2H-copper(I) chromite | DFT-HSE06 (remark: without scattering by spins) | phonon thermal conductivity along a at 300 K from the BTE with HSE06 force constants: 70.89 W/m·K | lattice thermal conductivity along the b axis at 300 K from the Boltzmann transport equation with HSE06: 70.89 W/m·K | lattice part of the thermal conductivity parallel to c at 300 K (Boltzmann transport theory, HSE06 hybrid DFT): 89.25 W/m·K | orientation-averaged phonon thermal conductivity at 300 K excluding phonon-isotope scattering (BTE with the HSE06 hybrid functional): 79.00 W/m·K | lattice contribution to the thermal conductivity at 300 K, maximum over all directions (Boltzmann transport, HSE06): 89.25 W/m·K [experiment: CuCrO2 (R-3m): thermal conductivity 5.5 W/(m K) (polycrystal, 300 K)]
MgZrO3 [R3c] | DFT-HSE06 | phonon thermal conductivity along a at 300 K from the BTE with HSE06 force constants: 9.90 W/m·K | lattice thermal conductivity along the b axis at 300 K from the Boltzmann transport equation with HSE06: 9.90 W/m·K | lattice part of the thermal conductivity parallel to c at 300 K (Boltzmann transport theory, HSE06 hybrid DFT): 11.12 W/m·K | Λ$_{50}$ at 300 K (phonon BTE, HSE06): 47.2 nm | orientation-averaged phonon thermal conductivity at 300 K excluding phonon-isotope scattering (BTE with the HSE06 hybrid functional): 10.45 W/m·K | 4ph share of the total scattering rate of heat-carrying phonons at 300 K (HSE06 phonon BTE): 3.6 %
defect chalcopyrite ZnGa2Te4 [I-4] | DFT-HSE06 | phonon thermal conductivity along a at 300 K from the BTE with HSE06 force constants: 4.88 W/m·K | lattice thermal conductivity along the b axis at 300 K from the Boltzmann transport equation with HSE06: 4.88 W/m·K | lattice part of the thermal conductivity parallel to c at 300 K (Boltzmann transport theory, HSE06 hybrid DFT): 5.97 W/m·K | Λ$_{50}$ at 300 K (phonon BTE, HSE06): 95.1 nm | orientation-averaged phonon thermal conductivity at 300 K excluding phonon-isotope scattering (BTE with the HSE06 hybrid functional): 5.36 W/m·K | 4ph share of the total scattering rate of heat-carrying phonons at 300 K (HSE06 phonon BTE): 8.9 %
Sn$_{2}$Te$_{3}$ [R-3m, rhombohedral] | HSE06+D3 (remark: without scattering by electrons; metallic, and in good metals electrons carry most of the heat; the lattice part leaves out scattering by electrons, so may be too high) | phonon thermal conductivity along a at 300 K from the BTE with HSE06 force constants: 2.68 W/m·K | lattice thermal conductivity along the b axis at 300 K from the Boltzmann transport equation with HSE06: 2.68 W/m·K | lattice part of the thermal conductivity parallel to c at 300 K (Boltzmann transport theory, HSE06 hybrid DFT): 1.82 W/m·K | lattice contribution to the thermal conductivity at 300 K, maximum over all directions (Boltzmann transport, HSE06): 2.68 W/m·K | orientation-averaged phonon thermal conductivity at 300 K excluding phonon-isotope scattering (BTE with the HSE06 hybrid functional): 2.43 W/m·K
La2MgTiO6 [P21/c] | DFT-HSE06 | phonon thermal conductivity along a at 300 K from the BTE with HSE06 force constants: 4.79 W/m·K | lattice thermal conductivity along the b axis at 300 K from the Boltzmann transport equation with HSE06: 3.86 W/m·K | lattice part of the thermal conductivity parallel to c at 300 K (Boltzmann transport theory, HSE06 hybrid DFT): 4.73 W/m·K | Λ$_{50}$ at 300 K (phonon BTE, HSE06): 76.3 nm | orientation-averaged phonon thermal conductivity at 300 K excluding phonon-isotope scattering (BTE with the HSE06 hybrid functional): 4.37 W/m·K | 4ph share of the total scattering rate of heat-carrying phonons at 300 K (HSE06 phonon BTE): 5.0 %
delta-yttrium sesquisulfide | DFT-HSE06 | phonon thermal conductivity along a at 300 K from the BTE with HSE06 force constants: 2.73 W/m·K | lattice thermal conductivity along the b axis at 300 K from the Boltzmann transport equation with HSE06: 4.14 W/m·K | lattice part of the thermal conductivity parallel to c at 300 K (Boltzmann transport theory, HSE06 hybrid DFT): 2.28 W/m·K | Λ$_{50}$ at 300 K (phonon BTE, HSE06): 45.5 nm | orientation-averaged phonon thermal conductivity at 300 K excluding phonon-isotope scattering (BTE with the HSE06 hybrid functional): 3.05 W/m·K | 4ph share of the total scattering rate of heat-carrying phonons at 300 K (HSE06 phonon BTE): 4.0 %
KLaTe$_{2}$ [R-3m, rhombohedral] | DFT-HSE06 | phonon thermal conductivity along a at 300 K from the BTE with HSE06 force constants: 2.85 W/m·K | lattice thermal conductivity along the b axis at 300 K from the Boltzmann transport equation with HSE06: 2.85 W/m·K | lattice part of the thermal conductivity parallel to c at 300 K (Boltzmann transport theory, HSE06 hybrid DFT): 1.21 W/m·K | Λ$_{50}$ at 300 K (phonon BTE, HSE06): 18.3 nm | orientation-averaged phonon thermal conductivity at 300 K excluding phonon-isotope scattering (BTE with the HSE06 hybrid functional): 2.33 W/m·K | 4ph share of the total scattering rate of heat-carrying phonons at 300 K (HSE06 phonon BTE): 15.4 %
Gd3AlO [Pm-3m] | DFT-HSE06 (remark: without scattering by electrons or spins, k-mesh untested; metallic, and in good metals electrons carry most of the heat; the lattice part leaves out scattering by electrons, so may be too high) | phonon thermal conductivity along a at 300 K from the BTE with HSE06 force constants: 7.32 W/m·K | lattice thermal conductivity along the b axis at 300 K from the Boltzmann transport equation with HSE06: 7.32 W/m·K | lattice part of the thermal conductivity parallel to c at 300 K (Boltzmann transport theory, HSE06 hybrid DFT): 7.32 W/m·K | orientation-averaged phonon thermal conductivity at 300 K excluding phonon-isotope scattering (BTE with the HSE06 hybrid functional): 7.46 W/m·K | lattice contribution to the thermal conductivity at 300 K, maximum over all directions (Boltzmann transport, HSE06): 7.32 W/m·K
4H-zinc(II) sulfide [P6$_{3}$mc, hexagonal] | DFT-HSE06 | phonon thermal conductivity along a at 300 K from the BTE with HSE06 force constants: 31.18 W/m·K | lattice thermal conductivity along the b axis at 300 K from the Boltzmann transport equation with HSE06: 31.18 W/m·K | lattice part of the thermal conductivity parallel to c at 300 K (Boltzmann transport theory, HSE06 hybrid DFT): 29.71 W/m·K | Λ$_{50}$ at 300 K (phonon BTE, HSE06): 354.7 nm | orientation-averaged phonon thermal conductivity at 300 K excluding phonon-isotope scattering (BTE with the HSE06 hybrid functional): 33.04 W/m·K | 4ph share of the total scattering rate of heat-carrying phonons at 300 K (HSE06 phonon BTE): 16.5 % [experiment: ZnS (phase not stated): thermal conductivity 0.27 W/(cm K) (300 K, pulse method); ZnS (wurtzite, P63mc): thermal conductivity 27 W/(m K) (in the basal plane)]
zinc-blende GeSi [F-43m, cubic] | DFT-HSE06 | phonon thermal conductivity along a at 300 K from the BTE with HSE06 force constants: 136.17 W/m·K | lattice thermal conductivity along the b axis at 300 K from the Boltzmann transport equation with HSE06: 136.17 W/m·K | lattice part of the thermal conductivity parallel to c at 300 K (Boltzmann transport theory, HSE06 hybrid DFT): 136.17 W/m·K | Λ$_{50}$ at 300 K (phonon BTE, HSE06): 896.0 nm | orientation-averaged phonon thermal conductivity at 300 K excluding phonon-isotope scattering (BTE with the HSE06 hybrid functional): 204.05 W/m·K | Γ$_{4ph}$/Γ$_{total}$ of heat-carrying phonons (HSE06, 300 K): 11.1 %
Hf2(CN2)N2 [P-3m1] | DFT-HSE06 | phonon thermal conductivity along a at 300 K from the BTE with HSE06 force constants: 3.30 W/m·K | lattice thermal conductivity along the b axis at 300 K from the Boltzmann transport equation with HSE06: 3.30 W/m·K | lattice part of the thermal conductivity parallel to c at 300 K (Boltzmann transport theory, HSE06 hybrid DFT): 3.31 W/m·K | Λ$_{50}$ at 300 K (phonon BTE, HSE06): 7.5 nm | orientation-averaged phonon thermal conductivity at 300 K excluding phonon-isotope scattering (BTE with the HSE06 hybrid functional): 3.31 W/m·K | 4ph share of the total scattering rate of heat-carrying phonons at 300 K (HSE06 phonon BTE): 23.9 %
Ca2La2In2N [I41/amd] | DFT-HSE06 (remark: without scattering by electrons; metallic, and in good metals electrons carry most of the heat; the lattice part leaves out scattering by electrons, so may be too high) | phonon thermal conductivity along a at 300 K from the BTE with HSE06 force constants: 1.97 W/m·K | lattice thermal conductivity along the b axis at 300 K from the Boltzmann transport equation with HSE06: 1.97 W/m·K | lattice part of the thermal conductivity parallel to c at 300 K (Boltzmann transport theory, HSE06 hybrid DFT): 1.46 W/m·K | orientation-averaged phonon thermal conductivity at 300 K excluding phonon-isotope scattering (BTE with the HSE06 hybrid functional): 1.81 W/m·K | lattice contribution to the thermal conductivity at 300 K, maximum over all directions (Boltzmann transport, HSE06): 1.97 W/m·K
BiInO$_{2}$ [P6$_{3}$/mmc, hexagonal] | DFT-HSE06 (remark: without scattering by electrons; metallic, and in good metals electrons carry most of the heat; the lattice part leaves out scattering by electrons, so may be too high) | phonon thermal conductivity along a at 300 K from the BTE with HSE06 force constants: 6.76 W/m·K | lattice thermal conductivity along the b axis at 300 K from the Boltzmann transport equation with HSE06: 6.76 W/m·K | lattice part of the thermal conductivity parallel to c at 300 K (Boltzmann transport theory, HSE06 hybrid DFT): 5.86 W/m·K | orientation-averaged phonon thermal conductivity at 300 K excluding phonon-isotope scattering (BTE with the HSE06 hybrid functional): 6.47 W/m·K | lattice contribution to the thermal conductivity at 300 K, maximum over all directions (Boltzmann transport, HSE06): 6.76 W/m·K
Ag3V2O8 [P-1] | DFT-HSE06 (remark: without scattering by spins, k-mesh untested) | phonon thermal conductivity along a at 300 K from the BTE with HSE06 force constants: 4.86 W/m·K | lattice thermal conductivity along the b axis at 300 K from the Boltzmann transport equation with HSE06: 6.13 W/m·K | lattice part of the thermal conductivity parallel to c at 300 K (Boltzmann transport theory, HSE06 hybrid DFT): 3.12 W/m·K | orientation-averaged phonon thermal conductivity at 300 K excluding phonon-isotope scattering (BTE with the HSE06 hybrid functional): 4.57 W/m·K | lattice contribution to the thermal conductivity at 300 K, maximum over all directions (Boltzmann transport, HSE06): 6.55 W/m·K
Cu3Ta2O8 [P-1] | DFT-HSE06 (remark: without scattering by spins) | phonon thermal conductivity along a at 300 K from the BTE with HSE06 force constants: 8.35 W/m·K | lattice thermal conductivity along the b axis at 300 K from the Boltzmann transport equation with HSE06: 8.05 W/m·K | lattice part of the thermal conductivity parallel to c at 300 K (Boltzmann transport theory, HSE06 hybrid DFT): 5.03 W/m·K | orientation-averaged phonon thermal conductivity at 300 K excluding phonon-isotope scattering (BTE with the HSE06 hybrid functional): 6.92 W/m·K | lattice contribution to the thermal conductivity at 300 K, maximum over all directions (Boltzmann transport, HSE06): 9.08 W/m·K
BaNb$_{2}$O$_{6}$ (barium metaniobate) [Pbam, orthorhombic] | DFT-HSE06 | phonon thermal conductivity along a at 300 K from the BTE with HSE06 force constants: 6.33 W/m·K | lattice thermal conductivity along the b axis at 300 K from the Boltzmann transport equation with HSE06: 1.72 W/m·K | lattice part of the thermal conductivity parallel to c at 300 K (Boltzmann transport theory, HSE06 hybrid DFT): 1.62 W/m·K | Λ$_{50}$ at 300 K (phonon BTE, HSE06): 3.6 nm | orientation-averaged phonon thermal conductivity at 300 K excluding phonon-isotope scattering (BTE with the HSE06 hybrid functional): 3.22 W/m·K | 4ph share of the total scattering rate of heat-carrying phonons at 300 K (HSE06 phonon BTE): 9.7 %
Mg$_{4}$CdS$_{5}$ [I-4m2, tetragonal] | DFT-HSE06 | phonon thermal conductivity along a at 300 K from the BTE with HSE06 force constants: 15.72 W/m·K | lattice thermal conductivity along the b axis at 300 K from the Boltzmann transport equation with HSE06: 15.72 W/m·K | lattice part of the thermal conductivity parallel to c at 300 K (Boltzmann transport theory, HSE06 hybrid DFT): 6.30 W/m·K | Λ$_{50}$ at 300 K (phonon BTE, HSE06): 39.8 nm | orientation-averaged phonon thermal conductivity at 300 K excluding phonon-isotope scattering (BTE with the HSE06 hybrid functional): 13.09 W/m·K | Γ$_{4ph}$/Γ$_{total}$ of heat-carrying phonons (HSE06, 300 K): 11.8 %
O3-NaCoO2 [R-3m] | DFT-HSE06 | phonon thermal conductivity along a at 300 K from the BTE with HSE06 force constants: 51.79 W/m·K | lattice thermal conductivity along the b axis at 300 K from the Boltzmann transport equation with HSE06: 51.79 W/m·K | lattice part of the thermal conductivity parallel to c at 300 K (Boltzmann transport theory, HSE06 hybrid DFT): 14.87 W/m·K | Λ$_{50}$ at 300 K (phonon BTE, HSE06): 43.3 nm | orientation-averaged phonon thermal conductivity at 300 K excluding phonon-isotope scattering (BTE with the HSE06 hybrid functional): 39.51 W/m·K | 4ph share of the total scattering rate of heat-carrying phonons at 300 K (HSE06 phonon BTE): 11.4 % [experiment: thermal conductivity 37 W/(m K) (in the basal plane, 300 K)]
CrO$_{2}$ (chromium(IV) oxide) [Pnma, orthorhombic] | DFT-HSE06 (remark: without scattering by spins) | phonon thermal conductivity along a at 300 K from the BTE with HSE06 force constants: 17.88 W/m·K | lattice thermal conductivity along the b axis at 300 K from the Boltzmann transport equation with HSE06: 40.50 W/m·K | lattice part of the thermal conductivity parallel to c at 300 K (Boltzmann transport theory, HSE06 hybrid DFT): 15.04 W/m·K | orientation-averaged phonon thermal conductivity at 300 K excluding phonon-isotope scattering (BTE with the HSE06 hybrid functional): 24.59 W/m·K | lattice contribution to the thermal conductivity at 300 K, maximum over all directions (Boltzmann transport, HSE06): 40.50 W/m·K
Ta3N5 [Cmcm] | DFT-HSE06 | phonon thermal conductivity along a at 300 K from the BTE with HSE06 force constants: 17.88 W/m·K | lattice thermal conductivity along the b axis at 300 K from the Boltzmann transport equation with HSE06: 11.69 W/m·K | lattice part of the thermal conductivity parallel to c at 300 K (Boltzmann transport theory, HSE06 hybrid DFT): 14.76 W/m·K | Λ$_{50}$ at 300 K (phonon BTE, HSE06): 79.2 nm | orientation-averaged phonon thermal conductivity at 300 K excluding phonon-isotope scattering (BTE with the HSE06 hybrid functional): 14.78 W/m·K | 4ph share of the total scattering rate of heat-carrying phonons at 300 K (HSE06 phonon BTE): 5.0 %
NiSO$_{4}$ (nickel sulphate) [Cmcm, orthorhombic] | DFT-HSE06 (remark: without scattering by spins) | phonon thermal conductivity along a at 300 K from the BTE with HSE06 force constants: 9.33 W/m·K | lattice thermal conductivity along the b axis at 300 K from the Boltzmann transport equation with HSE06: 7.61 W/m·K | lattice part of the thermal conductivity parallel to c at 300 K (Boltzmann transport theory, HSE06 hybrid DFT): 6.52 W/m·K | orientation-averaged phonon thermal conductivity at 300 K excluding phonon-isotope scattering (BTE with the HSE06 hybrid functional): 7.96 W/m·K | lattice contribution to the thermal conductivity at 300 K, maximum over all directions (Boltzmann transport, HSE06): 9.33 W/m·K
Li$_{8}$TaNb$_{7}$O$_{24}$ [R3, rhombohedral] | DFT-HSE06 | phonon thermal conductivity along a at 300 K from the BTE with HSE06 force constants: 3.14 W/m·K | lattice thermal conductivity along the b axis at 300 K from the Boltzmann transport equation with HSE06: 3.14 W/m·K | lattice part of the thermal conductivity parallel to c at 300 K (Boltzmann transport theory, HSE06 hybrid DFT): 3.83 W/m·K | Λ$_{50}$ at 300 K (phonon BTE, HSE06): 15.2 nm | orientation-averaged phonon thermal conductivity at 300 K excluding phonon-isotope scattering (BTE with the HSE06 hybrid functional): 3.38 W/m·K | 4ph share of the total scattering rate of heat-carrying phonons at 300 K (HSE06 phonon BTE): 6.0 %
Mg$_{2}$TaN$_{3}$ [Cmc2$_{1}$, orthorhombic] | DFT-HSE06 | phonon thermal conductivity along a at 300 K from the BTE with HSE06 force constants: 30.25 W/m·K | lattice thermal conductivity along the b axis at 300 K from the Boltzmann transport equation with HSE06: 31.19 W/m·K | lattice part of the thermal conductivity parallel to c at 300 K (Boltzmann transport theory, HSE06 hybrid DFT): 36.09 W/m·K | Λ$_{50}$ at 300 K (phonon BTE, HSE06): 182.0 nm | orientation-averaged phonon thermal conductivity at 300 K excluding phonon-isotope scattering (BTE with the HSE06 hybrid functional): 33.18 W/m·K | 4ph share of the total scattering rate of heat-carrying phonons at 300 K (HSE06 phonon BTE): 2.1 %
AgCdGaTe$_{3}$ [Cm, monoclinic] | DFT-HSE06 | phonon thermal conductivity along a at 300 K from the BTE with HSE06 force constants: 2.23 W/m·K | lattice thermal conductivity along the b axis at 300 K from the Boltzmann transport equation with HSE06: 2.37 W/m·K | lattice part of the thermal conductivity parallel to c at 300 K (Boltzmann transport theory, HSE06 hybrid DFT): 2.18 W/m·K | Λ$_{50}$ at 300 K (phonon BTE, HSE06): 89.5 nm | orientation-averaged phonon thermal conductivity at 300 K excluding phonon-isotope scattering (BTE with the HSE06 hybrid functional): 2.26 W/m·K | 4ph share of the total scattering rate of heat-carrying phonons at 300 K (HSE06 phonon BTE): 21.6 %
PdSO$_{4}$ (palladous sulfate) [P4$_{2}$/m, tetragonal] | DFT-HSE06 | phonon thermal conductivity along a at 300 K from the BTE with HSE06 force constants: 13.86 W/m·K | lattice thermal conductivity along the b axis at 300 K from the Boltzmann transport equation with HSE06: 13.86 W/m·K | lattice part of the thermal conductivity parallel to c at 300 K (Boltzmann transport theory, HSE06 hybrid DFT): 13.62 W/m·K | Λ$_{50}$ at 300 K (phonon BTE, HSE06): 52.9 nm | orientation-averaged phonon thermal conductivity at 300 K excluding phonon-isotope scattering (BTE with the HSE06 hybrid functional): 14.08 W/m·K | 4ph share of the total scattering rate of heat-carrying phonons at 300 K (HSE06 phonon BTE): 18.0 %
Na$_{2}$GeS$_{3}$ [P2$_{1}$/c, monoclinic] | DFT-HSE06 | phonon thermal conductivity along a at 300 K from the BTE with HSE06 force constants: 0.82 W/m·K | lattice thermal conductivity along the b axis at 300 K from the Boltzmann transport equation with HSE06: 0.64 W/m·K | lattice part of the thermal conductivity parallel to c at 300 K (Boltzmann transport theory, HSE06 hybrid DFT): 1.01 W/m·K | Λ$_{50}$ at 300 K (phonon BTE, HSE06): 11.4 nm | orientation-averaged phonon thermal conductivity at 300 K excluding phonon-isotope scattering (BTE with the HSE06 hybrid functional): 0.84 W/m·K | 4ph share of the total scattering rate of heat-carrying phonons at 300 K (HSE06 phonon BTE): 16.8 %
Ba$_{4}$ZrO$_{6}$ [R-3c, rhombohedral] | DFT-HSE06 | phonon thermal conductivity along a at 300 K from the BTE with HSE06 force constants: 1.49 W/m·K | lattice thermal conductivity along the b axis at 300 K from the Boltzmann transport equation with HSE06: 1.49 W/m·K | lattice part of the thermal conductivity parallel to c at 300 K (Boltzmann transport theory, HSE06 hybrid DFT): 2.42 W/m·K | Λ$_{50}$ at 300 K (phonon BTE, HSE06): 6.8 nm | orientation-averaged phonon thermal conductivity at 300 K excluding phonon-isotope scattering (BTE with the HSE06 hybrid functional): 1.80 W/m·K | 4ph share of the total scattering rate of heat-carrying phonons at 300 K (HSE06 phonon BTE): 11.8 %
alpha-Zn2V2O7 [C2/c] | DFT-HSE06 | phonon thermal conductivity along a at 300 K from the BTE with HSE06 force constants: 2.82 W/m·K | lattice thermal conductivity along the b axis at 300 K from the Boltzmann transport equation with HSE06: 2.41 W/m·K | lattice part of the thermal conductivity parallel to c at 300 K (Boltzmann transport theory, HSE06 hybrid DFT): 3.16 W/m·K | Λ$_{50}$ at 300 K (phonon BTE, HSE06): 28.2 nm | orientation-averaged phonon thermal conductivity at 300 K excluding phonon-isotope scattering (BTE with the HSE06 hybrid functional): 2.85 W/m·K | 4ph share of the total scattering rate of heat-carrying phonons at 300 K (HSE06 phonon BTE): 23.0 %
α-gallium mononitride | DFT-HSE06 | phonon thermal conductivity along a at 300 K from the BTE with HSE06 force constants: 236.68 W/m·K | lattice thermal conductivity along the b axis at 300 K from the Boltzmann transport equation with HSE06: 236.68 W/m·K | lattice part of the thermal conductivity parallel to c at 300 K (Boltzmann transport theory, HSE06 hybrid DFT): 231.75 W/m·K | Λ$_{50}$ at 300 K (phonon BTE, HSE06): 353.5 nm | orientation-averaged phonon thermal conductivity at 300 K excluding phonon-isotope scattering (BTE with the HSE06 hybrid functional): 319.40 W/m·K | 4ph share of the total scattering rate of heat-carrying phonons at 300 K (HSE06 phonon BTE): 5.5 % [experiment: thermal conductivity 2 W/(cm K) (single crystal, 1e+18 carriers per cm³, in the basal plane, 298 K, n-type, laser flash), thermal conductivity 200 W/(m K) (along c)]
ZnBe$_{2}$Te$_{3}$ [Cc, monoclinic] | DFT-HSE06 | phonon thermal conductivity along a at 300 K from the BTE with HSE06 force constants: 18.78 W/m·K | lattice thermal conductivity along the b axis at 300 K from the Boltzmann transport equation with HSE06: 16.85 W/m·K | lattice part of the thermal conductivity parallel to c at 300 K (Boltzmann transport theory, HSE06 hybrid DFT): 18.41 W/m·K | Λ$_{50}$ at 300 K (phonon BTE, HSE06): 226.0 nm | orientation-averaged phonon thermal conductivity at 300 K excluding phonon-isotope scattering (BTE with the HSE06 hybrid functional): 19.50 W/m·K | 4ph share of the total scattering rate of heat-carrying phonons at 300 K (HSE06 phonon BTE): 7.4 %
double perovskite NiMnIn$_{2}$O$_{6}$ | DFT-HSE06 (remark: without scattering by spins) | phonon thermal conductivity along a at 300 K from the BTE with HSE06 force constants: 2.93 W/m·K | lattice thermal conductivity along the b axis at 300 K from the Boltzmann transport equation with HSE06: 3.36 W/m·K | lattice part of the thermal conductivity parallel to c at 300 K (Boltzmann transport theory, HSE06 hybrid DFT): 2.79 W/m·K | orientation-averaged phonon thermal conductivity at 300 K excluding phonon-isotope scattering (BTE with the HSE06 hybrid functional): 2.96 W/m·K | lattice contribution to the thermal conductivity at 300 K, maximum over all directions (Boltzmann transport, HSE06): 3.36 W/m·K
AgZnGaTe$_{3}$ [Cm, monoclinic] | DFT-HSE06 | phonon thermal conductivity along a at 300 K from the BTE with HSE06 force constants: 3.02 W/m·K | lattice thermal conductivity along the b axis at 300 K from the Boltzmann transport equation with HSE06: 3.65 W/m·K | lattice part of the thermal conductivity parallel to c at 300 K (Boltzmann transport theory, HSE06 hybrid DFT): 2.84 W/m·K | Λ$_{50}$ at 300 K (phonon BTE, HSE06): 117.2 nm | orientation-averaged phonon thermal conductivity at 300 K excluding phonon-isotope scattering (BTE with the HSE06 hybrid functional): 3.23 W/m·K | 4ph share of the total scattering rate of heat-carrying phonons at 300 K (HSE06 phonon BTE): 20.6 %